First-principles data

At the HISS level, Hg3ZnSeTe3 (space group Cm, monoclinic) shows a cell volume per atom of 31.5 Å^3/atom.
According to AM05, ordered Sn0.5Ge0.5As (space group I-42d, tetragonal) has a cell volume per atom of 24.2 Å^3/atom.
According to HSE06 hybrid DFT, LiCl3 (space group R-3m) has a cell volume per atom of 23.3 Å^3/atom.
According to vdW-DF-cx, ordered Ti0.5Zr0.5B (space group Amm2, orthorhombic) has a cell volume per atom of 12.0 Å^3/atom.
According to HSE03, CaPdGa2Ge (space group I4mm, tetragonal) has a cell volume per atom of 19.2 Å^3/atom.
At the vdW-DF-C09 level, rhombohedral BaTiO3 (+3% biaxial strain in the (10-10) plane) shows a cell volume per atom of 13.3 Å^3/atom. Measurements on unstrained BaTiO3 (R3m) find a volume of 12.84 Å³/atom (diffraction).
At the PBEsol+D3 level, Cu2CdSiS2Se2 (space group Fmm2, orthorhombic) (at 1 GPa) shows a cell volume per atom of 19.9 Å^3/atom.
At the HSE06 hybrid DFT level, Ga3BP4 (space group P-4m2, tetragonal) (+2.25% biaxial strain in the (001) plane) shows a cell volume per atom of 18.5 Å^3/atom.
At the DFT (PBEsol) level, HgZn4STe4 (space group R3m, rhombohedral) (+0.5% uniaxial strain along [1-100]) shows a cell volume per atom of 27.4 Å^3/atom.
At the optB86b-vdW level, ZrGeS3Se (space group Cmc21) shows a cell volume per atom of 22.3 Å^3/atom.
According to HSE06 hybrid DFT, AlBSb2 (space group P-4m2) has a cell volume per atom of 23.2 Å^3/atom.
At the vdW-DF2 level, LaAu4In2 (space group I4/mmm, tetragonal) shows a cell volume per atom of 25.2 Å^3/atom.
According to B3LYP, Li2MgSiSe3S (space group P1, triclinic) has a cell volume per atom of 23.6 Å^3/atom.
According to r2SCAN+D3(BJ), AlTe (space group R-3m, rhombohedral) (+0.75% biaxial strain in the (0001) plane) has a cell volume per atom of 31.7 Å^3/atom.
At the r2SCAN+D3(BJ)+SOC level, CaCd3Al (space group I4mm) (at 2 GPa) shows a cell volume per atom of 22.6 Å^3/atom.
At the rVV10 level, H3OBr (space group R3m, rhombohedral) (remark: doubtful: it relaxed to a cell whose proportions differ from the given one's by over 8%) shows a cell volume per atom of 12.9 Å^3/atom.